HSE03 run on Ca3SiO (Pm-3m) (remark: doubtful: differences from other cells or methods may come from unequal k-meshes, smearings or other settings) finished: theoretical band gap = 0.36 eV; vs experiment: Ca3SiO (Pnma): band gap = 0.87 eV (powder, diffuse reflectance)
PBEsol+DMFT run on Ni2ZrSiGe (I4mm), 1 + 1 superlattice finished: theoretical band gap = 0.00 eV
GGA-PBEsol run on Zn3Co2MgSi2 (P3m1) finished: theoretical band gap = 0.00 eV
WC run on InNi2Cu2Sb (Imm2), 1 + 1 superlattice finished: theoretical band gap = 0.00 eV
HSE run on KGaS2 (C2) finished: theoretical band gap = 4.19 eV
GGA-PBEsol run on LaRbS2 (R-3m) (remark: doubtful) finished: theoretical band gap = 2.51 eV; vs experiment: LaRbS2 (R-3m): band gap = 3.84 eV (doped, band edge in photoluminescence excitation)
GGA-PBEsol run on GaAlAg2Pd4 (Pmmm), 2 + 2 superlattice finished: theoretical band gap = 0.00 eV
LAK run on Al3Zr2 (Fdd2) finished: theoretical band gap = 0.00 eV
HSE run on Cr3Ge (P63/mmc) finished: theoretical band gap = 0.00 eV; vs experiment: Cr3Ge (A15, Pm-3n): band gap = 0 eV (a metal, no gap)
r²SCAN run on PtGeTe (P213) finished: theoretical band gap = 0.37 eV
AM05 run on CuNiLaNaAs2 (P-6m2), 2 + 2 superlattice finished: theoretical band gap = 0.00 eV
v2-sregTM run on ZnSe (Fm-3m) finished: theoretical band gap = 0.00 eV; vs experiment: ZnSe (F-43m): band gap = 2.8 eV (0 K)
HSE06+D3 run on PNCl2 (Cmc21) finished: theoretical band gap = 6.06 eV
GGA-PBEsol run on Ni3Cu3Ti4 (Cmme), 2 + 2 superlattice finished: theoretical band gap = 0.00 eV
r2SCAN+rVV10 run on WReTe4 (P-3m1), 2 + 2 superlattice finished: theoretical band gap = 0.00 eV
LDA run on AlMgB4 (P6/mmm), 2 + 2 superlattice finished: theoretical band gap = 0.00 eV; vs experiment: AlMgB4 (phase not stated): band gap = 0 eV (a metal, no gap)
HSE12 run on SnPb2MgSe2S2 (P21/m), 2 + 2 superlattice finished: theoretical band gap = 1.03 eV
HSE run on Y2CS (R3m) finished: theoretical band gap = 1.10 eV
RS-DDH run on Ga2SSe2 (I41md) finished: theoretical band gap = 3.02 eV
r²SCAN run on Ag2AuPt (R3m) finished: theoretical band gap = 0.00 eV
r2SCAN+D3(BJ) run on SnCu3 (I4/mmm) finished: theoretical band gap = 0.00 eV; vs experiment: SnCu3 (phase not stated): band gap = 0 eV (a metal, no gap)
HSE run on BaSrPb4 (P2/m), 1 + 1 superlattice finished: theoretical band gap = 0.00 eV
PBEsol+SOC run on hafnium oxide (HfO2) (Pmn21) finished: theoretical band gap = 3.64 eV; vs experiment: HfO2 (monoclinic, P21/c): band gap = 6.0 eV (approximate)
HSE run on PbBaBr (R-3m) finished: theoretical band gap = 0.00 eV
HSE run on Sc4Au2TlCd (P4/mmm), 1 + 1 superlattice finished: theoretical band gap = 0.00 eV
r2SCAN0 run on Ga3P2As (I-4m2) finished: theoretical band gap = 2.92 eV
r2SCAN+rVV10 run on GeSb2Se4, free-standing 2D crystal, two layers, turned 180°, Se over Ge finished: theoretical band gap = 0.00 eV
HSE12s run on Au4AgIn (Cmmm) finished: theoretical band gap = 0.00 eV
AM05 run on TaLuN2 (P63/mmc) finished: theoretical band gap = 0.00 eV
DD-RSH-CAM run on ordered Sn0.5Si0.5O2 (I41/a) finished: theoretical band gap = 5.17 eV
r²SCAN run on HfRh2AsP (P3m1), 3 + 3 superlattice finished: theoretical band gap = 0.00 eV
HSE run on LaNb2Si2C (P4/mmm) finished: theoretical band gap = 0.00 eV